Simulation summary

B6 Hf1 Mn1 Re6 Tc6 [P3m1] by a learned potential, on a structure that the potential relaxed and DFT didn't → volume after relaxation with a machine-learning interatomic potential instead of DFT 11.87 Å^3/atom, ΔEf with both energy and relaxation from an ML potential instead of DFT -0.268 eV per atom, machine-learned force field energy above the hull of competing phases (MLFF-optimised geometry, not optimised by DFT) 93 meV/atom
O8 Ti3 Zn2(210) [P4̄] by r2SCAN meta-GGA (remark: may be polar) → surface energy σ 0.86 J m⁻²
Cr1 S3 Th1 [Pnma] by r2SCAN meta-GGA → transport spin polarization for the optimal current direction 0.00 %, maximum altermagnetic splitting ΔE_max 0.00 eV, average altermagnetic spin splitting 0.000 eV, energy gain of the most stable altermagnetic configuration over the lowest non-altermagnetic one -3.0 meV per magnetic atom
CoSi2P4 [C2] by r2SCAN meta-GGA → magnetization M 0.00 μB/atom
As3 Ge1 Y2 [P3̄m1] by r2SCAN meta-GGA → energy liberated on incorporation of N₂ 0.72 eV per molecule, N₂ mass uptake (step 1) 2.9 %
NbP2Se7 [F222] by r²SCAN+rVV10 → ΔHf -0.35 eV per atom
HgGeSb2 [I-42d], (114) surface by r²SCAN+rVV10 (remark: perhaps lowered by a distortion) → surface energy σ 0.56 J m⁻²
Al2 As2 Ga1 Na1 Se2 [P4̄m2], light: 520, lifetime: 1, gap: HSE06, bands: semilocal by HSE06, with r²SCAN's spin-orbit correction → calculated cell absorber Eg 2.06 eV
C2 Ca1 [C2/m] by r2SCAN meta-GGA → cell volume per atom 14.5 Å^3/atom; vs experimental value: C2 Ca1 (P-1): volume 16.32 Å³/atom (diffraction)
Ba8 Br3 I1 Na4 O24 [Pm3̄m] by diffusion Monte Carlo on cohesion (with LDA's fixed nodes) → atomisation energy per atom calculated with diffusion QMC 3.87 eV per atom
C1 Ga8 [C2/m] by r2SCAN meta-GGA → density ρ 5.72 g/cc, decomposition energy ΔEd (compound minus competing phases) 39 meV/atom, cohesion energy 3.33 eV per atom, electronic density of states at the Fermi level N(EF) 0.17 per eV per atom
Cu2TaO4 [P21/c] by r²SCAN+rVV10 → cell volume per atom 13.4 Å^3/atom
PbOs2O6 [P-31m] by r2SCAN meta-GGA → cell volume per atom 14.0 Å^3/atom
Cr1 O3 V1 [R3̄] by r²SCAN+U → K0 229 GPa
HfSnSe3 [R-3] by rev-vdW-DF2 → magnetization M 0.00 μB/atom
Ba2Ag2Te3 [R-3m] by r2SCAN meta-GGA → magnetization M 0.00 μB/atom